Simulation summary

C<sub>5</sub>FeO<sub>5</sub> (C2/c, #15), 1 GPa by PET-OMat-S+D3(BJ) (machine-learned potential) → volume 14.4 Å^3/atom; vs measured: C5FeO5 (C2/c) at ambient pressure: volume 16.01 Å³/atom (diffraction)
Nb<sub>3</sub>Mo<sub>2</sub>Al (P4/mmm, #123) by DFT (PBEsol) → bulk modulus B 197 GPa
CaLaAuGa (P4/nmm, #129) by r2SCAN meta-GGA → DOS near E<sub>F</sub> (about ±0.4 eV) 0.694 states/eV per atom
NaFeP (P4/nmm) by MACE-MPA-0 (machine-learned potential) → lowest Γ-point phonon frequency excluding acoustic modes (imaginary reported as negative) 163.8 cm-1
Co2Ag3Cu3 (Amm2), +3% shear strain between [010] and [001] by MACE-MPA-0 (machine-learned potential) → E<sub>strained</sub> − E<sub>unstrained</sub> 2.528 meV per atom, shear stress 1.904 GPa
TiNiPt2AlGa (Pmm2), Pmm2 order with 0% unlike pairs by HSE06 hybrid DFT (remark: doubtful: it includes the strain energy of another functional's geometry) → formation enthalpy -0.76 eV atom⁻¹
La2Pt (R-3m) by vdW-DF3-opt1 → volume 30.7 Å^3/atom
LaPtAuIn<sub>2</sub> (P4/nmm, #129) by DFT (PBEsol) → formation enthalpy -0.67 eV atom⁻¹